First-principles data

With LAK, we obtain for tetragonal Tl2Te5 in I4/m (remark: doubtful) a conduction-band effective mass of 0.19 m_e.
Calculations on alpha-calcium dihydride (biaxially strained by -1.6% in the (010) plane) with WC (remark: doubtful: the result may have an error that comes from the set-up or the analysis) yield a conduction-band effective mass of 0.72 m_e.
With DFT-PBEsol, we obtain for tetragonal Cs6CoZnCl10 in I-42m (under an applied pressure of 3 GPa) (remark: doubtful) a conduction-band effective mass of 9.31 m_e.
Calculations on AlGaO3 in R3c with SCAN yield a conduction-band effective mass of 0.35 m_e.
Calculations on CoAlO3 in R-3 with AM05 yield a conduction-band effective mass of 1.66 m_e.
Calculations on NaLi2F3 in I4/mmm (-1% uniaxial strain along [001]) with DFT-PBE yield a conduction-band effective mass of 0.71 m_e.
Calculations on rhombohedral Li2GeTeO6 in R3 (biaxially strained by -1% in the (0001) plane) with LAK yield a conduction-band effective mass of 0.52 m_e.
Calculations on trigonal BaSrMg4Bi4 in P-3m1 (uniaxial strain ∥ [1-100]: +1.2%) with DFT-PBE yield a conduction-band effective mass of 0.03 m_e.
Calculations on GeSi5N8 in I-4 (+4.5% biaxial strain in the (100) plane) with GFN1-xTB (tight binding) yield a conduction-band effective mass of 0.77 m_e.
With DFT-PBEsol, we obtain for Pb2SnZrO6 in P4/mmm a conduction-band effective mass of 0.28 m_e.
With mBJ, we obtain for monoclinic Sn3S4Se2 in Cm a conduction-band effective mass of 0.43 m_e.
With DFT-PBEsol, we obtain for monoclinic CdMnSe2 in Pm (biaxially strained by +1% in the (100) plane) a conduction-band effective mass of 0.15 m_e.
Calculations on tetragonal YIn4N5 in I4/m (biaxially strained by -1.5% in the (001) plane) with DFT (LDA) yield a conduction-band effective mass of 0.12 m_e.
With WC, we obtain for rhombohedral potassium niobium oxide in R3m a conduction-band effective mass of 0.90 m_e.
With DFT-PBE, we obtain for a nanosheet of BiSbTe3 (+1% in-plane biaxial strain) a conduction-band effective mass of 0.09 m_e.
With DFT-PBEsol, we obtain for monoclinic GaAlS3 in Cc (biaxially strained by +1.5% in the (001) plane) a conduction-band effective mass of 0.31 m_e.
With AM05, we obtain for tetragonal ordered Al0.75In0.25N in I4/mmm (uniaxial strain ∥ [001]: +2.4%) a conduction-band effective mass of 0.33 m_e.
Calculations on rock-salt SrTe in Fm-3m (+3% biaxial strain in the (001) plane) with SCAN (remark: doubtful) yield a conduction-band effective mass of 0.38 m_e.
With PBE+D3(BJ), we obtain for trigonal TiSn2S3Se3 in P3m1 (remark: doubtful: the gap is so narrow that the bands may be inverted) a conduction-band effective mass of 0.72 m_e.
Calculations on monoclinic Y2ZnZrO6 in P21/c with DFT-PBE (remark: doubtful) yield a conduction-band effective mass of 1.13 m_e.
Calculations on orthorhombic Pb2HfTiO6 in Pmm2 with DFT-PBEsol (remark: doubtful) yield a conduction-band effective mass of 1.04 m_e.
Calculations on tetragonal ordered Sn0.1Si0.4Ge0.5 in I-4 with DFT-PBEsol (remark: doubtful) yield a conduction-band effective mass of 0.26 m_e.
With DFT-PBEsol, we obtain for rhombohedral Cs2LiInCl6 in R-3m (+1.6% biaxial strain in (0001), no Poisson relaxation) a conduction-band effective mass of 0.71 m_e.
With DFT-PBEsol, we obtain for monoclinic ordered Hf0.5Ti0.5O2 in Pc (uniaxial strain ∥ [001]: +0.75%) (remark: doubtful) a conduction-band effective mass of 2.79 m_e.
With DFT-PBE, we obtain for rhombohedral LaYAl2O6 in R32 a conduction-band effective mass of 1.34 m_e.
Calculations on orthorhombic bismuth trisulfide (Bi2S3) in Pnma (uniaxial strain ∥ [010]: +1%) with PBE+D3(BJ) yield a conduction-band effective mass of 0.39 m_e. When Bi2S3 (Pnma) is measured, the electron mass is 0.76 m_e (polycrystal, 3.4e+19 carriers per cm³, 295 K).
With DFT-PBE, we obtain for RbCuMnS2 in I-4m2 (-3% biaxial strain in the (001) plane) a conduction-band effective mass of 1.81 m_e.
With optB88-vdW, we obtain for tetragonal CaPbTe2 in P4/mmm a conduction-band effective mass of 0.14 m_e.
Calculations on monoclinic InGa2Al3N6 in Cm with DFT-r2SCAN yield a conduction-band effective mass of 0.23 m_e.
Calculations on monoclinic ordered Ge0.2Si0.8C in Cm (under an applied pressure of 8 GPa) with DFT-PBE (remark: doubtful) yield a conduction-band effective mass of 0.30 m_e.
With DFT-r2SCAN, we obtain for Cs2PbZnBr6 in Pmm2 a conduction-band effective mass of 0.30 m_e.
Calculations on a sheet of WMoSe3Te (-0.75% uniaxial strain in its plane, at right angles to a shortest lattice vector) with DFT-PBE yield a conduction-band effective mass of 0.50 m_e.